At the SevenNet-0+D3(BJ) (machine-learned potential) level, BaAl<sub>2</sub>O<sub>4</sub> (barium aluminate) [C2] (remark: doubtful: the cell is unstable against strain in DFT) shows a VRH shear modulus G of 23.07 GPa, a modulus of elasticity (Hill average) of 63.58 GPa, an isotropic Poisson ratio (VRH) of 0.378, a longitudinal wave speed c<sub>L</sub> in a polycrystal of 5.408 km s⁻¹, an aggregate shear-wave velocity V<sub>S</sub> of 2.397 km s⁻¹ and a Debye temperature from elastic constants of 326.0 K. Experimentally, BaAl2O4 (P63) has a Debye temperature of 428 K (polycrystal, calorimetric, relaxation calorimetry). According to HSE06, the YPd<sub>2</sub>ZnGa<sub>2</sub>(11-20) surface [P-3m1] (film thickness 6.4 Å) has a vacuum work function of 4.25 eV. At the PET-OMat-S (machine-learned potential) level, a neutral Ag-on-Au antisite (site 1 of 4) in Au7Ag3 [P-1] (30-atom cell, Ag-rich) shows an E<sub>f</sub> of -0.16 eV. According to BEEF-vdW, the CaCo<sub>2</sub>P<sub>2</sub>(1 0 0) surface [P4/nmm] (film thickness 7.7 Å) (remark: doubtful: it includes the strain energy of another functional's geometry) has a surface formation energy of 1.12 J/m^2. According to HISS, a 2D form of TiP<sub>2</sub>O<sub>6</sub>F<sub>2</sub> [P-3m1] (3 monolayers) has a calculated bandgap energy of 4.98 eV. At the r2SCAN+D4 level, the ordered HgSe<sub>0.6</sub>Te<sub>0.4</sub>(0 1 0) surface [Imm2] (film thickness 11.1 Å) shows an ionization energy of 5.22 eV. According to HSE06, a neutral Bi-site vacancy (V<sub>Bi</sub>) in Y<sub>3</sub>As<sub>2</sub>Bi [P-3m1] (24-site supercell) has an average DOS within approximately ±0.4 eV of the Fermi level of 0.241 states/eV per atom. According to OFR2, WSeS (tungsten sulfoselenide) [C2/m] (remark: doubtful: it includes the strain energy of another functional's geometry) has a mixing enthalpy with respect to P63/mmc WSe<sub>2</sub> and P63/mmc WS<sub>2</sub> of 0.794 meV per atom. According to LDA, Ga at the In position (Ga<sub>In</sub>) in Y<sub>6</sub>FeIn<sub>2</sub> [P-62m] (1 out of 6) (remark: doubtful: it includes the strain energy of another functional's geometry) has a substitution energy E<sub>sub</sub> of -0.05 eV. At the GGA-PBEsol level, the AlB2-type titanium diboride(10-11) surface (film thickness 10.1 Å) shows an average DOS within approximately ±0.2 eV of the Fermi level of 0.311 states/eV per atom. According to GGA-PBEsol, Gd at the La position (Gd<sub>La</sub>) in LaCuO<sub>3</sub> [R-3c] (1 out of 8) has an a-axis lattice constant of 5.469 Å, a lattice parameter c of 12.98 Å, a doped-site bond distance d<sub>avg</sub>, averaged over the 9 nearest neighbours of 2.551 Å and a change in average atomic volume of -0.527 %. According to HSE06, rhombohedral BaBiO3 [R-3] has an E<sub>form</sub> of -1.78 eV atom⁻¹. At the r²SCAN level, the Ba<sub>2</sub>Au<sub>2</sub>SnAs(11-20) surface [P-6m2] (film thickness 6.9 Å) shows a surface formation energy of 0.70 J/m^2. According to r²SCAN, Pd<sub>5</sub>Ag<sub>2</sub>Cu<sub>2</sub>Sn<sub>3</sub> [Imm2] has an average DOS within approximately ±0.4 eV of the Fermi level of 0.362 states/eV per atom. At the MGGAC level, Ga2V2O7 [C2/m] shows a net magnetic moment μ of 0.18 μB per atom. According to r²SCAN, the Sr<sub>3</sub>InAlSi<sub>2</sub>(1 0 0) surface [Imm2] (film thickness 8.5 Å) has an average nearest-neighbor distance ⟨d<sub>NN</sub>⟩ of 2.862 Å, a height difference between the highest and lowest nuclei in the film of 8.097 Å and a minimum atomic pair distance r<sub>min</sub> of 2.374 Å. At the PET-OMat-S (machine-learned potential) level, Ti<sub>3</sub>W<sub>2</sub>Zn [P4/mmm] shows a bulk elastic modulus of 139 GPa. At the r²SCAN level, Ga3Al2P2As3 [C2] shows an a-axis lattice constant of 12.49 Å, a lattice constant b of 5.588 Å, a lattice parameter c of 8.830 Å and a lattice angle β of the conventional cell of 135.0 °. At the r²SCAN level, SrYSb [I4/mmm] shows an E<sub>form</sub> of -1.00 eV atom⁻¹. According to vdW-DF3-opt1, a neutral Al-site vacancy (V<sub>Al</sub>) in Pd<sub>5</sub>Al<sub>3</sub> [P6<sub>3</sub>/mcm] (32-site supercell) has an average DOS within approximately ±0.4 eV of the Fermi level of 0.384 states/eV per atom. According to HSE06, a film, in (001) orientation, of Zr<sub>4</sub>NbC<sub>4</sub> (~9 Å thick, indexed on the ordered crystal's axes, outermost C replaced by Si) has a calculated bandgap energy of 0.00 eV. According to HSE06, the Na<sub>4</sub>AgCl<sub>5</sub>(11-20) surface [R-3m] (film thickness 4.0 Å) has a calculated bandgap energy of 4.40 eV. At the rVV10 level, Ga substituting for Sn in HfZr2SnSe8 [P-3m1] (1 in 4) shows a substitution energy E<sub>sub</sub> of 0.44 eV. According to BEEF-vdW, the ScHfIr<sub>2</sub>(1 0 0) surface [I4/mmm] (film thickness 4.4 Å) has a vacuum work function of 4.11 eV. At the GGA-PBEsol level, Y<sub>2</sub>Nb<sub>3</sub>C<sub>4</sub> [C2/m] shows a mean atomic volume of 13.8 Å^3/atom. At the GGA-PBEsol level, the Co<sub>3</sub>PtCu<sub>3</sub>(11-20) surface [R3m] (film thickness 3.8 Å) shows a surface formation energy of 2.22 J/m^2. According to r2SCAN+rVV10, FeTa2O6 [C2/m] (remark: doubtful: it includes the strain energy of another functional's geometry) has an E<sub>form</sub> of -2.69 eV atom⁻¹. At the HISS level, a neutral Rh vacancy in V2RhC [P63/mmc] (32-atom cell) shows an average DOS within approximately ±0.4 eV of the Fermi level of 0.482 states/eV per atom. At the r2SCAN+SOC level, TaTi7N4 [Imma] (middle pair) (remark: doubtful: it includes the strain energy of another functional's geometry) shows a pair binding energy (negative = bound) of 0.046 eV. According to r²SCAN, Li at the Hg position (Li<sub>Hg</sub>) (next to 4 S) in Cd<sub>3</sub>Hg<sub>3</sub>S<sub>5</sub>Te [Cm] (1 out of 9) has a calculated max. energy gap near E<sub>F</sub> of 0.790 eV and a calculated electronic gap between occupied and empty levels of 0.000 eV. At the r²SCAN level, a neutral Fe-on-Mn antisite in MnFeB2 [Amm2] (24-atom cell) shows an average DOS within approximately ±0.4 eV of the Fermi level of 0.372 states/eV per atom, a spin polarization around the Fermi energy of -23.62 %, a total magnetization of the cell of 26.11 μB and a maximum site-projected spin moment of 2.546 μB. According to GGA-PBEsol, La<sub>3</sub>NPBi [P2<sub>1</sub>/m] has an E<sub>form</sub> of -1.29 eV atom⁻¹.